DFT results

Q: What does optB86b-vdW give for orthorhombic ZrSe₅ (space group Cmcm, no. 63)?
A: The sliding energy barrier is 3.25 meV Å⁻² and the interlayer sliding barrier (at the harder gap if there are two) is 3.25 meV Å⁻².

Q: What does DFT-r2SCAN give for a (112̄1) slab of trigonal LiCu₂NbS₄ (space group P3₁, no. 144) (remark: may be polar)?
A: The surface energy σ is 0.52 J m-2.

Task: estimate the r²SCAN, against HSE06's band edges result for Cu replacing Zn in orthorhombic ZnAlPS (space group Pmc2₁, no. 26).
Answer: Cu acceptor transition level relative to the VBM 1.02 eV and deepest defect level measured from the nearest band edge 1.02 eV

Task: estimate the DFT-r2SCAN result for cubic CoNi₃Al₄ (space group Im3̄m, no. 229).
Answer: calculated VBM–CBM gap 0.00 eV

Task: estimate the r²SCAN+D4 result for YCl3 (space group P63/mmc).
Answer: formation energy per atom -2.58 eV/atom
Experimentally, YCl3 (C2/m) has a formation enthalpy of -975 kJ/mol.

Q: What does DFT-r2SCAN give for triclinic Ag₂Hg₂SiSeS₄ (space group P1, no. 1)?
A: The magnetization M is 0.00 Bohr magnetons per atom.

Task: estimate the DFT-HSE06 result for orthorhombic CaLaMgGaO₅ (space group P2₁2₁2₁, no. 19).
Answer: magnetization M 0.00 Bohr magnetons per atom

Task: estimate the r²SCAN, against HSE06's band edges result for interstitial H in Li2Ca2MgSn2Te6 (space group R-3m).
Answer: donor energy level below the bottom of the conduction band 1.04 eV, acceptor energy level EA measured from the top of the valence band 0.26 eV, deepest defect level measured from the nearest band edge 0.26 eV and ΔE_form(H_i, q = +1, EF = E_VBM) for a H₂ gas reservoir 1.60 eV

Task: estimate the DFT-r2SCAN result for the (010) surface of Mg5Pd6Si (space group Cmmm) (remark: on (010), S next to Mg, H to Pd).
Answer: kinetic barrier to dissociation of surface-bound H₂S with the r2SCAN meta-GGA 0.13 eV and ETS(H₂S dissociation, r²SCAN) -0.22 eV

Task: estimate the DFT-r2SCAN result for monoclinic ordered In₀.₅Al₀.₅Cl₂ (space group P2₁/c, no. 14).
Answer: average volume per atom 29.8 Å³ per atom
When In0.5Al0.5Cl2 (Pnma) is measured, the volume is 29.78 Å³/atom (298 K, diffraction).

Task: estimate the DFT-r2SCAN result for orthorhombic LiTaO₃ (lithium metatantalate) (space group Pnma, no. 62).
Answer: B0 88 GPa
In experiments on LiTaO3 (R3c), the bulk modulus is 124.6 GPa (single crystal, 298 K, constant E, Reuss value from measured single-crystal elastic constants).

Task: estimate the r²SCAN+rVV10 result for hexagonal KBeAs (space group P6₃/mmc, no. 194).
Answer: density 3.05 g/cm3, E_hull (compound itself excluded from the hull) 15 meV atom⁻¹ and cohesive energy (E_coh) 3.16 eV/atom

Task: estimate the a fit to the RPA's screening (on r²SCAN's bands) result for tetragonal ordered BeSn₀.₅Si₀.₅As₂ (space group I4̄, no. 82).
Answer: screening parameter μ 1.22 Å⁻¹

Task: estimate the DFT-HSE06 result for Mg4MnO5 (space group I4/m).
Answer: calculated VBM–CBM gap 4.10 eV

Q: What does DFT-r2SCAN give for a (100) slab of monoclinic ordered Ba₀.₇₅Sr₂.₂₅BiIBr₂ (space group C2, no. 5) (remark: perhaps lowered by a distortion)?
A: The surface energy σ is 0.37 J m-2.

Q: What does DFT-r2SCAN give for TiMnCo (space group Imma)?
A: The B0 is 129 GPa.

Q: What does r²SCAN+D4 give for TeO2F2 (space group P21/c)?
A: The average volume per atom is 12.5 Å³ per atom.

Q: What does r²SCAN+rVV10 give for hexagonal YAl₃C₃ (space group P6₃/mmc, no. 194)?
A: The density is 3.92 g/cm3, the E_hull (compound itself excluded from the hull) is -81 meV atom⁻¹ and the cohesive energy (E_coh) is 5.98 eV/atom.

Q: What does r²SCAN+rVV10 give for Hf7Pt8Sn4Sb4 (space group I-4m2)?
A: The B0 is 144 GPa.

Q: What does r²SCAN+rVV10 give for orthorhombic Cs₄Rb₂C₃₂Te₉ (space group Pmm2, no. 25)?
A: The elongation ratio of the Wulff shape is 1.28, the flatness of the crystal's equilibrium form is 7.52, the percentage of total facet area from the dominant form in the equilibrium morphology is 80 %, the mean specific surface energy of the Wulff polyhedron is 0.36 J m-2 and the degree of sphericity of the equilibrium crystal habit is 0.48.

Task: estimate the an optimally tuned hybrid with spin-orbit coupling result for orthorhombic AgHg₂BS₄ (space group Pmn2₁, no. 31).
Answer: calculated VBM–CBM gap 1.82 eV

Task: estimate the DFT-r2SCAN result for monoclinic La₄ScN₅ (space group C2/m, no. 12).
Answer: formation energy per atom -1.54 eV/atom

Task: estimate the DFT-r2SCAN result for InSbO4 (space group P4/m).
Answer: formation energy per atom -1.61 eV/atom

Task: estimate the DFT-r2SCAN result for gamma-manganous sulfide.
Answer: magnetization M 0.00 Bohr magnetons per atom